First-principles data

We ran PBEsol on BiCuTe (Pmn2₁, no. 31) and found that its shear modulus (Hill average) is 21.60 GPa, its Young's modulus (Hill average) is 58.55 GPa, its Poisson's ratio (Hill average) is 0.355, its longitudinal speed of sound in a polycrystal is 3.264 km/s, its transverse speed of sound in a polycrystal is 1.547 km/s and its elastic Debye temperature is 178.3 K. When Al₂Ag₃Ca (Cmmm, no. 65) is calculated with PET-OMAD-S (machine-learned potential), the shear modulus (Hill average) is 40.91 GPa, the Young's modulus (Hill average) is 104.4 GPa, the Poisson's ratio (Hill average) is 0.276, the longitudinal speed of sound in a polycrystal is 4.656 km/s, the transverse speed of sound in a polycrystal is 2.591 km/s and the elastic Debye temperature is 322.1 K. When Ag2GeSTe2 (Cmc21) is calculated with PBEsol, the shear modulus (Hill average) is 13.67 GPa, the Young's modulus (Hill average) is 37.65 GPa, the Poisson's ratio (Hill average) is 0.377, the longitudinal speed of sound in a polycrystal is 3.419 km/s, the transverse speed of sound in a polycrystal is 1.521 km/s and the elastic Debye temperature is 170.4 K. When Rb2SrIn (P4/mmm) is calculated with PET-OMat-S (machine-learned potential), the shear modulus (Hill average) is 4.13 GPa, the Young's modulus (Hill average) is 10.39 GPa, the elastic constant C11 is 11.49 GPa, the elastic constant C12 is 4.36 GPa, the elastic constant C13 is 5.72 GPa and the elastic constant C33 is 9.79 GPa. When ordered Sn₀.₂₅Si₀.₇₅O₂ (Cmmm, no. 65) is calculated with PET-OMAD-S (machine-learned potential), the shear modulus (Hill average) is 160.2 GPa, the Young's modulus (Hill average) is 397.9 GPa, the Poisson's ratio (Hill average) is 0.242, the longitudinal speed of sound in a polycrystal is 9.549 km/s, the transverse speed of sound in a polycrystal is 5.571 km/s and the elastic Debye temperature is 888.6 K. We ran SevenNet-0 (machine-learned potential) on HfZnO₃ (R3̄, no. 148) and found that its shear modulus (Hill average) is 32.78 GPa, its Young's modulus (Hill average) is 91.87 GPa, its elastic constant C11 is 264.8 GPa, its elastic constant C12 is 149.3 GPa, its elastic constant C13 is 100.4 GPa and its elastic constant C33 is 200.2 GPa. When In4HgSeTe2 (P2/m) is calculated with HSE06, the shear modulus (Hill average) is 11.45 GPa, the Young's modulus (Hill average) is 31.29 GPa, the Poisson's ratio (Hill average) is 0.366, the longitudinal speed of sound in a polycrystal is 2.732 km/s, the transverse speed of sound in a polycrystal is 1.255 km/s and the elastic Debye temperature is 138.0 K. When Ag₂AuPt (P4mm, no. 99) is calculated with MACE-MPA-0 (machine-learned potential), the shear modulus (Hill average) is 36.74 GPa, the Young's modulus (Hill average) is 99.97 GPa, the elastic constant C11 is 191.6 GPa, the elastic constant C12 is 69.05 GPa, the elastic constant C13 is 103.6 GPa and the elastic constant C33 is 142.1 GPa. We ran PET-OMat-S (machine-learned potential) on VRuHfN₃ (Imm2, no. 44) (remark: doubtful: the cell is unstable against strain in DFT) and found that its shear modulus (Hill average) is 51.12 GPa, its Young's modulus (Hill average) is 143.1 GPa, its Poisson's ratio (Hill average) is 0.400, its longitudinal speed of sound in a polycrystal is 5.662 km/s, its transverse speed of sound in a polycrystal is 2.312 km/s and its elastic Debye temperature is 352.7 K. We ran GFN1-xTB (tight binding) on Al₄GaP₂As₃ (Imm2, no. 44) and found that its shear modulus (Hill average) is 32.35 GPa, its Young's modulus (Hill average) is 83.47 GPa, its Poisson's ratio (Hill average) is 0.290, its Vickers hardness (empirical estimate) is 4.885 GPa, its longitudinal speed of sound in a polycrystal is 5.562 km/s and its transverse speed of sound in a polycrystal is 3.024 km/s. When RuLu₂LiO₆ (P2₁/c, no. 14) is calculated with SevenNet-l3i5 (machine-learned potential), the shear modulus (Hill average) is 52.14 GPa, the Young's modulus (Hill average) is 134.4 GPa, the Poisson's ratio (Hill average) is 0.289, the longitudinal speed of sound in a polycrystal is 4.634 km/s, the transverse speed of sound in a polycrystal is 2.525 km/s and the elastic Debye temperature is 374.2 K. When FeLiI₄ (I4̄, no. 82) is calculated with PET-OMat-S (machine-learned potential), the shear modulus (Hill average) is 2.20 GPa, the Young's modulus (Hill average) is 5.39 GPa, the highest zone-centre vibration of the computed cell is 260.3 cm⁻¹, the Poisson's ratio (Hill average) is 0.229, the longitudinal speed of sound in a polycrystal is 1.309 km/s and the transverse speed of sound in a polycrystal is 0.776 km/s. We ran SevenNet-0 (machine-learned potential) on ZnCaO₂ (I4₁/amd, no. 141) and found that its shear modulus (Hill average) is 48.13 GPa, its Young's modulus (Hill average) is 127.2 GPa, its elastic constant C11 is 165.7 GPa, its elastic constant C12 is 62.51 GPa, its elastic constant C13 is 98.58 GPa and its elastic constant C33 is 271.4 GPa. We ran PET-MAD-S 1.6 (machine-learned potential) on BeCd₆S₇ (R3m, no. 160) and found that its shear modulus (Hill average) is 12.80 GPa, its Young's modulus (Hill average) is 35.93 GPa, its elastic constant C11 is 74.19 GPa, its elastic constant C12 is 55.84 GPa, its elastic constant C13 is 46.11 GPa and its elastic constant C33 is 116.5 GPa. We ran rVV10 on In3GaTe2Se2 (R3m) and found that its shear modulus (Hill average) is 13.19 GPa, its Young's modulus (Hill average) is 33.93 GPa, its elastic constant C11 is 55.79 GPa, its elastic constant C12 is 18.73 GPa, its elastic constant C13 is 14.63 GPa and its elastic constant C33 is 36.61 GPa. When Ga₆Ni₂ZrHf₃ (R3m, no. 160) is calculated with SevenNet-0 (machine-learned potential), the shear modulus (Hill average) is 51.30 GPa, the Young's modulus (Hill average) is 137.5 GPa, the highest zone-centre vibration of the computed cell is 286.8 cm⁻¹, the energy of mixing from Hf2NiGa3 and Zr2NiGa3 in the R-3m structure is 0.559 meV/atom, the Poisson's ratio (Hill average) is 0.340 and the longitudinal speed of sound in a polycrystal is 4.598 km/s. When Cu₂MgGeSeTe₃ (Cm, no. 8) is calculated with PET-MAD-S 1.6+D3(BJ) (machine-learned potential), the shear modulus (Hill average) is 20.46 GPa, the Young's modulus (Hill average) is 54.46 GPa, the Poisson's ratio (Hill average) is 0.331, the longitudinal speed of sound in a polycrystal is 3.871 km/s, the transverse speed of sound in a polycrystal is 1.947 km/s and the elastic Debye temperature is 218.4 K. When SrLi₂Rb₂P₂ (R3̄m, no. 166) is calculated with MACE-MPA-0 (machine-learned potential), the shear modulus (Hill average) is 8.04 GPa, the Young's modulus (Hill average) is 21.40 GPa, the elastic constant C11 is 51.39 GPa, the elastic constant C12 is 14.01 GPa, the elastic constant C13 is 12.08 GPa and the elastic constant C33 is 24.36 GPa. We ran PET-OMAD-S (machine-learned potential) on In2Te5 (I4/m) and found that its shear modulus (Hill average) is 15.86 GPa, its Young's modulus (Hill average) is 38.50 GPa, its elastic constant C11 is 42.59 GPa, its elastic constant C12 is 7.90 GPa, its elastic constant C13 is 12.39 GPa and its elastic constant C33 is 53.21 GPa. Experiment gives MoWNbTa (alloy, Im-3m) a Young's modulus of 220 GPa (296 K, static compression test). We ran PET-OMat-S (machine-learned potential) on MoWNbTa (P4mm, no. 99) and found that its shear modulus (Hill average) is 59.72 GPa, its Young's modulus (Hill average) is 164.6 GPa, its elastic constant C11 is 340.5 GPa, its elastic constant C12 is 166.2 GPa, its elastic constant C13 is 166.7 GPa and its elastic constant C33 is 342.3 GPa. When Cu₅Ag₂ (I4/mmm, no. 139) is calculated with MACE-MPA-0 (machine-learned potential), the shear modulus (Hill average) is 30.88 GPa, the Young's modulus (Hill average) is 84.74 GPa, the elastic constant C11 is 153.8 GPa, the elastic constant C12 is 70.83 GPa, the elastic constant C13 is 106.4 GPa and the elastic constant C33 is 118.5 GPa. We ran PET-OMAD-S (machine-learned potential) on GaHf₂C (R3m, no. 160) and found that its shear modulus (Hill average) is 82.16 GPa, its Young's modulus (Hill average) is 203.6 GPa, its energy relative to the P63/mmc structure is 27.03 meV/atom, its Poisson's ratio (Hill average) is 0.239, its longitudinal speed of sound in a polycrystal is 4.583 km/s and its transverse speed of sound in a polycrystal is 2.685 km/s. We ran MACE-MPA-0 (machine-learned potential) on ZrTi₄C₄ (I4/m, no. 87) and found that its shear modulus (Hill average) is 142.4 GPa, its Young's modulus (Hill average) is 349.9 GPa, its elastic constant C11 is 404.8 GPa, its elastic constant C12 is 110.7 GPa, its elastic constant C13 is 108.3 GPa and its elastic constant C33 is 476.3 GPa. When GaMg₂KO₄ (I4̄2m, no. 121) is calculated with PBEsol, the shear modulus (Hill average) is 36.47 GPa, the Young's modulus (Hill average) is 96.36 GPa, the elastic constant C11 is 192.6 GPa, the elastic constant C12 is 78.80 GPa and the elastic constant C13 is 81.10 GPa. We ran PET-OMat-S (machine-learned potential) on Al2NP (Pmc21) and found that its shear modulus (Hill average) is 63.94 GPa, its Young's modulus (Hill average) is 163.0 GPa, its Poisson's ratio (Hill average) is 0.274, its Vickers hardness (empirical estimate) is 9.655 GPa, its longitudinal speed of sound in a polycrystal is 8.665 km/s and its transverse speed of sound in a polycrystal is 4.832 km/s. When ordered Mg₀.₅Zn₀.₅Se (Pmma, no. 51) is calculated with PBEsol, the shear modulus (Hill average) is 17.60 GPa, the Young's modulus (Hill average) is 47.64 GPa, the Poisson's ratio (Hill average) is 0.353, the longitudinal speed of sound in a polycrystal is 4.099 km/s and the transverse speed of sound in a polycrystal is 1.951 km/s. When CuPd₂Mg₃ (P4/mmm, no. 123) is calculated with PET-OMAD-S (machine-learned potential), the shear modulus (Hill average) is 28.78 GPa, the Young's modulus (Hill average) is 77.73 GPa, the elastic constant C11 is 98.91 GPa, the elastic constant C12 is 79.47 GPa, the elastic constant C13 is 81.55 GPa and the elastic constant C33 is 96.83 GPa. We ran Stillinger-Weber (force field) on Zn₅HgS₃Se₃ (P3m1, no. 156) and found that its shear modulus (Hill average) is 29.48 GPa, its Young's modulus (Hill average) is 78.30 GPa, its elastic constant C11 is 115.8 GPa, its elastic constant C12 is 55.28 GPa, its elastic constant C13 is 53.88 GPa and its elastic constant C33 is 125.3 GPa. We ran WC on LaRb₃Cl₆ (R3̄, no. 148) and found that its shear modulus (Hill average) is 4.60 GPa, its Young's modulus (Hill average) is 12.52 GPa, its elastic constant C11 is 26.15 GPa, its elastic constant C12 is 16.20 GPa and its elastic constant C13 is 10.82 GPa. When GaPd₆Nb (P4/mmm, no. 123) is calculated with MACE-MPA-0 (machine-learned potential), the shear modulus (Hill average) is 79.57 GPa, the Young's modulus (Hill average) is 207.8 GPa, the elastic constant C11 is 261.2 GPa, the elastic constant C12 is 140.0 GPa, the elastic constant C13 is 140.9 GPa and the elastic constant C33 is 242.2 GPa. We ran PET-OMat-S (machine-learned potential) on Y3RhZn2 (P4/mmm) and found that its shear modulus (Hill average) is 25.91 GPa, its Young's modulus (Hill average) is 69.23 GPa, its elastic constant C11 is 95.51 GPa, its elastic constant C12 is 58.43 GPa, its elastic constant C13 is 57.22 GPa and its elastic constant C33 is 95.58 GPa. We ran PBEsol on ZnIn2S2Se2 (C2) and found that its shear modulus (Hill average) is 19.17 GPa, its Young's modulus (Hill average) is 48.69 GPa, its Poisson's ratio (Hill average) is 0.270, its longitudinal speed of sound in a polycrystal is 3.519 km/s and its transverse speed of sound in a polycrystal is 1.976 km/s.